Simulation summary

At the DFT (r2SCAN) level, MnRu2Sb (space group Fm-3m) shows a density of states N(E) averaged over approximately EF ± 0.4 eV of 0.541 states/eV per atom, a spin polarization ratio near the Fermi energy of 82.43 % and a largest single-site spin moment (m_max) of 3.781 Bohr magnetons. Measurements on it find an ordered moment of 4.4 μB (for Mn, neutron diffraction).
According to DFT (PBEsol), tetragonal Au4Nb (space group I4/m) has a Hill shear modulus of 32.15 GPa, an E_VRH of 91.31 GPa, a second-order elastic constant C11 of 224.5 GPa, a second-order elastic constant C12 of 177.1 GPa, a second-order elastic constant C13 of 172.9 GPa and a second-order elastic constant C33 of 218.4 GPa.